Simulation summary

compound; space group; experimental value; functional; cell volume per atom [Å^3/atom]
TiS2; P-3m1, #164; volume 19.14 Å³/atom (diffraction); DFT-LDA; 17.3